Simulation summary

monoclinic AlGaO$_{3}$ by WC → energy of mixing from Ga2O3 and Al2O3 in the C2/m structure 29.09 meV/atom
InGaS2 (R3m), sheet, 1 layer by PBEsol+D3 → cleavage energy 0.31 J/m²
AuInSe2, neutral Au-on-Se antisite (4-fold site) in a sheet, 36-atom cell by PBE → height between the outermost atoms 3.773 Å, mean outward shift of the defect site's first shell of neighbours 0.170 Å, largest shift of a host atom 0.247 Å
IrCoSi$_{2}$ (P2$_{1}$) by LDA (remark: doubtful: it includes the strain energy of another functional's geometry) → formation energy -0.66 eV per atom
W$_{3}$Ge$_{2}$Si$_{4}$ (C2/m), (100) surface plane, 17.9 Å film by PBEsol → density of states within about 0.2 eV of the Fermi level 0.277 states/eV per atom
Ba2SrCaZr4O12 (I4/mmm) by SevenNet-0 (machine-learned potential) → highest zone-centre vibration of the computed cell 813.4 cm⁻¹
α-gold monoselenide, S replacing Se ($\mathrm{S_{Se}}$) (site 1 of 2), 1 in 12 by r2SCAN+D3(BJ) → density of states within about 0.4 eV of the Fermi level 0.122 states/eV per atom
tetragonal barium peroxide (I4/mmm) by PBEsol → calculated band gap 2.01 eV
ordered Si$_{0.5}$Sn$_{0.5}$ (Ama2), Al replacing Si ($\mathrm{Al_{Si}}$) (3-fold site), 1 in 16 by PBE → density of states within about 0.4 eV of the Fermi level 0.390 states/eV per atom
ordered Mg$_{0.25}$Cd$_{0.75}$O (Amm2) by HSE06 → calculated smallest direct gap 1.707 eV
ordered Sc$_{0.5}$Al$_{0.5}$N (Cm), Pb replacing Al ($\mathrm{Pb_{Al}}$) (site 3 of 3), 1 in 9 by r2SCAN → calculated widest gap near the Fermi level 1.397 eV, calculated gap between filled and empty levels 0.000 eV
Ga2AlSbAs2 (P3m1), (11-20) surface, 4.1 Å film by PBEsol → ionization energy 5.22 eV
Mg2Hg2S3Se (R3m) by r2SCAN → lattice constant a 4.160 Å, lattice constant c 40.30 Å, density 5.155 g/cm³, mean distance to the nearest neighbour 2.495 Å, shortest distance between two atoms 2.449 Å
palladium tetrafluoride (I4$_{1}$md), (100) surface plane, 6.6 Å film by HSE06@PBE → electron affinity 8.94 eV
PbCdTe$_{2}$ (R$\bar{3}$m), (10$\bar{1}$0) surface plane, 6.5 Å film by PBE → calculated smallest direct gap 0.639 eV
wurtzite zinc oxide (P6$_{3}$mc), (10$\bar{1}$0) surface plane, 5.7 Å film by LDA → ionization energy 6.27 eV; vs measured: ionisation energy 7.82 eV ((10-10) face)